scandium sesquioxide (Sc2O3) in C2/m
functional: DFT-r2SCAN
remark: without LO-TO splitting
ω_max(Γ): 677 cm-1
experiment: Sc2O3 (Ia-3): highest zone-centre phonon 669 cm⁻¹ (powder, Raman)

YGaN2 in P2/m
functional: r²SCAN+D3(BJ)-ATM
remark: doubtful: it includes the strain energy of another functional's geometry
enthalpy of formation: -0.98 eV atom⁻¹

ZnAlPS in R3m, +2% biaxial strain in the (10-10) plane, other dimensions held
functional: DFT-r2SCAN
calculated lowest direct band-gap energy E_dir: 2.387 eV

La2CdSi in Fm-3m
functional: DFT-r2SCAN
mean atomic volume: 27.6 Å^3/atom

Ba2CaTe3 in P-3m1
functional: DFT (LDA)
elastic modulus C13: 29.05 GPa
elastic modulus C33: 57.06 GPa
elastic modulus C44: 31.18 GPa
VRH Poisson's ratio: 0.267
longitudinal wave speed cL in a polycrystal: 3.542 km s⁻¹
aggregate shear-wave velocity VS: 1.997 km s⁻¹

GaAl3N3As in Cm, pressurized to 4 GPa
functional: DFT-PBEsol
remark: without LO-TO splitting
ω_max(Γ): 654 cm-1

Pb2CdS2Se in Cm
functional: DFT-r2SCAN
CBM effective mass: 0.26 mₑ

boron nitride (BN) in F-43m, under uniaxial strain of +3.6% in the [001] direction
functional: non-SCC DFTB (tight binding)
remark: without LO-TO splitting
ω_max(Γ): 838 cm-1
experiment: unstrained BN (zinc blende, F-43m): highest zone-centre phonon 1055 cm⁻¹ (UV Raman)

AlSc3O6 in R3
functional: DFT-r2SCAN
mean atomic volume: 10.8 Å^3/atom

ScPtPdIn in F-43m, (111) biaxial strain, ε = -2.4%
functional: r²SCAN+SOC
electronic density of states near the Fermi level (within about 0.2 eV): 0.445 states/eV per atom
⟨vF⟩: 6.820 10⁵ m/s
ΔE vs. the undeformed cell: 17.11 meV per atom
mean in-plane stress (negative in compression): -6.662 GPa

MgPd2Cu in P4/mmm
functional: DFT-PBEsol
remark: without LO-TO splitting
ω_max(Γ): 291 cm-1

Rb2MnGeS4 in I-42m, lattice parameters set to Rb2MnSnS4 values
functional: r²SCAN+rVV10
total magnetic moment per atom: 0.00 μ_B/atom

Li2PbGeTe2SSe in Cm
functional: DFT-PBEsol
longitudinal wave speed cL in a polycrystal: 2.589 km s⁻¹
aggregate shear-wave velocity VS: 1.500 km s⁻¹
Debye temperature from elastic wave velocities: 170.3 K

Ba2SrZn3O6 in C2
functional: DFT-r2SCAN
average high-frequency dielectric constant: 3.807
orientationally averaged refractive index in the long-wavelength limit: 1.951

Li4Si2SeS5 in P1
functional: DFT-PBEsol
mean atomic volume: 19.7 Å^3/atom

Hf2PdPt5 in I4/mmm
functional: DFT-PBEsol
mean atomic volume: 15.8 Å^3/atom

L12 TiIr3 in Pm-3m, +2% biaxial strain in the (111) plane, other dimensions held
functional: DFT-PBEsol
electronic density of states near the Fermi level (within about 0.2 eV): 0.718 states/eV per atom
⟨vF⟩: 4.630 10⁵ m/s
ΔE vs. the undeformed cell: 27.06 meV per atom
mean in-plane stress (negative in compression): 14.48 GPa

PbSn4SeTe4 in I4mm, +3% biaxial strain in (100), no Poisson relaxation
functional: r²SCANh
calculated bandgap: 0.56 eV

Ti3Se2S4 in C2/m
functional: MACE-MPA-0 (machine-learned potential)
remark: doubtful: it includes the strain energy of another functional's geometry
enthalpy of formation: -1.23 eV atom⁻¹

Gd2Si2O7 in C2/m, -0.75% biaxial strain in the (100) plane
functional: r²SCAN+SOC
calculated bandgap: 4.86 eV

Mo2W5 in R-3m
functional: EAM (force field)
G_Hill: 147.5 GPa
Young's modulus (Voigt–Reuss–Hill average): 379.1 GPa
elastic modulus C11: 488.7 GPa
elastic modulus C12: 195.0 GPa
elastic modulus C13: 197.0 GPa
elastic modulus C33: 489.2 GPa

Rb2AgNbO4 in I-42m, on the lattice of Rb2KNbO4
functional: SevenNet-l3i5+D3(BJ) (machine-learned potential)
remark: without LO-TO splitting
ω_max(Γ): 756 cm-1

L11 PtCu in R-3m
functional: HSE03
mean atomic volume: 13.7 Å^3/atom

Sc2InSb in R-3m
functional: DFT-r2SCAN
mean atomic volume: 25.7 Å^3/atom